Ba2HgTeO6 [Fm-3m] was studied in PBEsol, where its formation energy per atom equals -1.81 eV/atom. cristobalite-type BPO4 was studied in PBE, where its C33 equals 160.8 GPa, its C44 equals 63.95 GPa, its ν_VRH equals 0.112, its aggregate compressional wave velocity V_P equals 7.240 km/s, its v_t (polycrystal) equals 4.786 km/s and its Debye temperature (elastic) equals 700.7 K. Within PBE+D3(BJ), ordered GaSe0.5S0.5 [P-6m2] is found to have a calculated bandgap energy of 1.04 eV. Y2NiIn8 intermetallic [P4/mmm] was studied in PBE, where its lattice parameter a equals 4.631 Å and its length of lattice vector c equals 12.11 Å. Within PBE, the aluminum arsenide AlAs (+1.6% biaxial strain parallel to (110)) is found to have a hole effective mass (harmonic mean over directions) of 0.212 m₀, a total energy per atom referenced to zero strain of 5.237 meV/atom and an average in-plane stress (tensile positive) of 2.209 GPa. SrLaGaO4 [I4mm] (-1.5% biaxial strain in the (100) plane, other dimensions held) was studied in HSE06@PBE, where its calculated bandgap energy equals 5.19 eV. ordered Ge0.5Si0.5O2 [C222_1] was studied in SevenNet-0 (machine-learned potential), where its formation energy per atom equals -2.25 eV/atom. Within PET-OMAD-S+D3(BJ) (machine-learned potential), ordered CsPbCl1.5Br1.5 [Cm] (+0.8% biaxial strain parallel to (100)) is found to have a total energy per atom referenced to zero strain of 0.397 meV/atom and an average in-plane stress (tensile positive) of 0.222 GPa. Within PBEsol, Pb6PAs3 [R-3m] (+1% biaxial strain in the (0001) plane) is found to have a volume per atom of 32.4 A^3/atom. the vanadium chromium nitride VCr2N3 [R32] was studied in PBE, where its out-of-plane (c-axis) ρλ product equals 6.026 10⁻¹⁶ Ω m². Within PBEsol, La2ScAlO6 [P-6m2] is found to have a conduction-band effective mass of 1.00 m₀. Within PBE, Ti [Im-3m] is found to have a crystal density of 4.625 g cm⁻³, an average nearest-neighbour interatomic distance of 2.816 Å, a lattice parameter a of 3.251 Å and a mean distance between the titanium site and the 8 closest atoms of 2.816 Å. When Ti (Im-3m) is measured, the density is 4.4 g/cm³ (β, bcc, high-temperature phase) and a = 3.307 Å (β). Within r²SCAN, FePdNiPt [P4/mmm] (+1.2% biaxial strain in the (001) plane) is found to have a density of electronic states g(E) within roughly 0.2 eV on either side of the Fermi level of 0.582 states/eV per atom, a degree of spin polarisation around E_F of -48.24 % and a maximum spin magnetic moment on a single atom of 3.336 μ_B. Within PBE, MnFeCo3Pd3 intermetallic [P4mm] (-0.8% biaxial strain parallel to (001)) is found to have a strain perpendicular to the (001) plane of 1.248 %. Within PET-OMAD-S (machine-learned potential), Ir2GaSn intermetallic [P-6m2] is found to have a bulk modulus B_0 of 165 GPa. Within PBEsol, ordered SnS1.75Se0.25 [R3m] (remark: doubtful) is found to have a hole effective mass (harmonic mean over directions) of 0.894 m₀. Within CHGNet 0.3.0 (machine-learned potential), the vanadium gallium nitride V2GaN [P6_3/mmc] is found to have a volume per atom of 11.7 A^3/atom. Within PET-OMAD-S (machine-learned potential), InBAs2 [P-4m2] (+3% biaxial strain in the (001) plane) is found to have a lowest zone-center optical phonon frequency (negative if imaginary) of 81.18 cm⁻¹. the titanium vanadium silicide Ti3VSi8 [C222] (+1% biaxial strain parallel to (001)) was studied in LDA, where its density of electronic states g(E) within roughly 0.4 eV on either side of the Fermi level equals 0.338 states/eV per atom. Within PBEsol, BaCaTi2O6 [R3m] is found to have a lowest zone-center optical phonon frequency (negative if imaginary) of -122.8 cm⁻¹. V2Se8I [I422] (with the lattice vectors of Ta2Se8I) was studied in PBE, where its average nearest-neighbour interatomic distance equals 2.489 Å and its mean distance between the vanadium site and the 8 closest atoms equals 2.592 Å. Within rSCAN, the indium nitride InN [P-6m2] is found to have an energy difference ΔE with respect to the wurtzite phase of 584.6 meV/atom. fcc Co (+1% biaxial strain in (110), no Poisson relaxation) was studied in PBE, where its density of electronic states g(E) within roughly 0.2 eV on either side of the Fermi level equals 1.216 states/eV per atom, its mean Fermi velocity ⟨v_F⟩ equals 3.627 10⁵ m/s, its degree of spin polarisation around E_F equals -74.47 %, its maximum spin magnetic moment on a single atom equals 1.656 μ_B, its total energy per atom referenced to zero strain equals 3.321 meV/atom and its average in-plane stress (tensile positive) equals 4.833 GPa. Measurements on Co (cubic close-packed (fcc), nanocrystalline, Fm-3m) find an ordered moment of 1.8 μB (film, 21.6 nm, for Co, 300 K, SQUID magnetometry). Zr3Ge3N8 [R3] (-1% biaxial strain parallel to (0001)) was studied in PBEsol, where its calculated bandgap energy equals 2.30 eV.